Calculated properties

Within HSE, half-Heusler TiIrSb (space group F$\bar{4}$3m, cubic) (pressure: 2 GPa) is found to have a calculated smallest direct gap of 2.588 eV. When TiIrSb (F-43m) at ambient pressure is measured, the smallest direct gap is 2.4 eV (powder, diffuse reflectance).
KAuCdS$_{2}$ (space group P2/c, monoclinic) was studied in DSH+SOC, where its calculated smallest direct gap equals 4.127 eV.
ordered GaAs$_{0.8}$Sb$_{0.2}$ (space group Imm2, orthorhombic) was studied in HISS, where its calculated smallest direct gap equals 1.364 eV and its hole mass (harmonic mean over directions) equals 0.167 m_e.
Within DSH, magnesium telluride (space group F$\bar{4}$3m, cubic) (+2% [110] uniaxial strain, lateral dimensions fixed) is found to have a calculated smallest direct gap of 3.564 eV. In the lab, unstrained MgTe (F-43m) shows a band gap of 3.6 eV.
Sr$_{4}$Bi$_{2}$O (space group I4/mmm, tetragonal) (with the lattice vectors of Ca$_{4}$Bi$_{2}$O) was studied in HSEsol, where its calculated smallest direct gap equals 1.179 eV.
InAl$_{4}$As$_{3}$Sb$_{2}$ (space group Imm2, orthorhombic) was studied in HSE, where its calculated smallest direct gap equals 1.545 eV.
Al$_{6}$NP$_{5}$ (space group Pmm2, orthorhombic) was studied in HSE, where its calculated smallest direct gap equals 1.256 eV.
AuInO$_{2}$ (space group R$\bar{3}$m, rhombohedral) was studied in HSE, where its calculated smallest direct gap equals 2.497 eV, its shear modulus (Hill average) equals 40.05 GPa, its Young's modulus (Hill average) equals 109.7 GPa, its elastic constant C11 equals 187.4 GPa, its elastic constant C12 equals 80.70 GPa and its elastic constant C13 equals 109.5 GPa.
Within B1WC, calcium hafnate (space group R$\bar{3}$, rhombohedral) is found to have a calculated smallest direct gap of 6.524 eV.
Within r²SCAN+rVV10, Mg$_{2}$Zn$_{2}$S$_{3}$Te (space group Amm2, orthorhombic) is found to have a calculated smallest direct gap of 1.533 eV.
Within HSE, LaYTl$_{2}$S$_{4}$ (space group P2/m, monoclinic) ((001) in-plane biaxial strain of +2.4%) is found to have a calculated smallest direct gap of 2.650 eV.
Within GGA-PBEsol, Cd$_{2}$Ga$_{2}$O$_{5}$ (space group R3m, rhombohedral) (with the lattice vectors of Zn$_{2}$Ga$_{2}$O$_{5}$) is found to have a calculated smallest direct gap of 0.312 eV.
Within GGA-PBEsol, ZnAl2GeO6 (space group R3) (on the lattice of ZnAl2SnO6) is found to have a calculated smallest direct gap of 3.027 eV.
In$_{2}$C$_{3}$N$_{6}$ (space group C2/m, monoclinic) (with the lattice vectors of Y$_{2}$C$_{3}$N$_{6}$) was studied in GW (G₀W₀@r²SCAN), where its calculated smallest direct gap equals 1.879 eV.
LaYCN$_{2}$O$_{2}$ (space group P3m1, trigonal) was studied in DD-r²SCANH, where its calculated smallest direct gap equals 5.943 eV.
Within TPSS, ScInAl$_{2}$N$_{4}$ (space group I$\bar{4}$, tetragonal) is found to have a calculated smallest direct gap of 2.760 eV.